Compound; Symmetry; Case; measured; Theory; Remark; Result
M-type YTaO4; -; -; formation enthalpy -2067 kJ/mol (powder, 298 K, oxide melt solution calorimetry); SCAN; doubtful: it includes the strain energy of another functional's geometry; heat of formation -3.62 eV per atom
L12 TiAl3; Pm-3m; uniaxial strain ∥ [110]: +1%; unstrained TiAl3 (phase not stated): band gap 0 eV (metallic, no gap); GW (G₀W₀@PBE); -; calculated energy gap 0.00 eV
monoclinic TaNbPd10; C2/m; -; -; DFT (LDA); -; DOS within ~0.4 eV of E_F 0.563 states/eV per atom
Mg2ScAg; P4mm; -; -; hybrid DFT (HSE06); -; calculated energy gap 0.00 eV
cubic Mn2IrIn; F-43m; -; -; mBEEF; not the ground state; magnetic moment 2.04 Bohr magnetons per atom
orthorhombic Ta3B4; Immm; -; volume 10.30 Å³/atom (diffraction); vdW-DF-cx; -; cell volume per atom 10.3 Å^3/atom
tetragonal Ti4RuPd; P4/mmm; (001) biaxial strain, ε_∥ = -3%, ε_⊥ = 0; -; MS-PBEl; doubtful: the average over energy may be far from the value at the Fermi level itself, and can even change the other way; DOS within ~0.2 eV of E_F 0.642 states/eV per atom
tetragonal Ta4Au; I4/m; -1% (110) biaxial strain; -; PET-OMAD-S (machine-learned potential); without LO-TO splitting; highest-frequency Γ mode without LO–TO splitting 171 cm⁻¹
trigonal Y3Sb2Te; P-3m1; -; -; PET-OMat-S (machine-learned potential); -; "single-crystal elastic constant C44 47.28 GPa; Hill-averaged Poisson ratio 0.275; v_L (polycrystal) 4.158 km/s; S-wave velocity of the polycrystalline material 2.318 km/s; Debye characteristic temperature from elastic data 247.9 K"
trigonal Ba2TeCl2; P-3m1; -; -; PET-OMat-S (machine-learned potential); -; heat of formation -2.36 eV per atom
tetragonal Sc2S; P4/nmm; -0.75% (100) biaxial strain; -; DFT (r2SCAN); -; cell volume per atom 20.3 Å^3/atom
monoclinic Ba2SrMgS4; P2/m; -; -; DFT-PBEsol; -; static dielectric constant κ 28.7
hexagonal Cu5Si; P-62m; uniaxial strain ∥ [11-20]: -1%; -; DFT-PBEsol; -; softest optical mode frequency at q = 0 (negative if unstable) 120.3 cm⁻¹
cubic CdSe; F-43m; uniaxial strain ∥ [110]: +3%; -; DFT (LDA); -; softest optical mode frequency at q = 0 (negative if unstable) 171.5 cm⁻¹
rhombohedral MgSe; R3m; -; -; revTPSS; -; cell volume per atom 26.6 Å^3/atom
Cd4ZnSSe4; R3m; -; -; Stillinger-Weber (force field); -; softest optical mode frequency at q = 0 (negative if unstable) 40.40 cm⁻¹